{"compound": "ordered CdS0.5Se0.5", "space_group": "No. 115", "system": "Br(Se), 1 out of 8", "method": "r2SCAN+D3(BJ)", "ΔE_sub [eV]": 0.69}
{"compound": "Mo2Se3Te", "space_group": "Pm", "system": "sheet, 2 layers", "method": "rMS-RPBEl", "density of states N(E) averaged over approximately EF ± 0.2 eV [states/eV per atom]": 0.168}
{"compound": "YScAu2Ge2", "space_group": "No. 156", "system": "Ni(Au) (7-fold site), 1 out of 8", "method": "GGA-PBEsol", "ΔE_sub [eV]": -0.21}
{"compound": "PtPd", "space_group": "No. 187", "method": "HSE12", "density of states N(E) averaged over approximately EF ± 0.2 eV [states/eV per atom]": 1.145, "average band velocity magnitude at EF [10⁵ m/s]": 4.356}
{"compound": "CdSe", "space_group": "Pmmn", "system": "(100) surface, 8.6 Å film", "experiment": "bulk CdSe (P63mc): band gap 1.7 eV (bulk)", "method": "HISS", "theoretical electronic band gap [eV]": 2.58}
{"compound": "In2Al2NAs3", "space_group": "No. 38", "system": "neutral V(As) (site 2 of 2), 32-atom supercell, elemental reference states", "method": "HSE06 hybrid DFT", "remark": "doubtful: it includes the strain energy of another functional's geometry", "ΔEf [eV]": 1.25}
{"compound": "hexagonal Fe3Sn", "experiment": "ordered moment 2.27 μB (single crystal, for Fe, 2 K, SQUID saturation magnetisation per Fe)", "method": "HSE06 hybrid DFT", "density of states N(E) averaged over approximately EF ± 0.4 eV [states/eV per atom]": 0.336, "spin polarization P close to the Fermi level [%]": -33.15, "maximum site-projected spin moment [μ_B]": 3.093}
{"compound": "Y3Pt2Ni(101) surface", "space_group": "No. 123", "system": "13.0 Å slab", "method": "SG4", "vacuum work function [eV]": 3.50}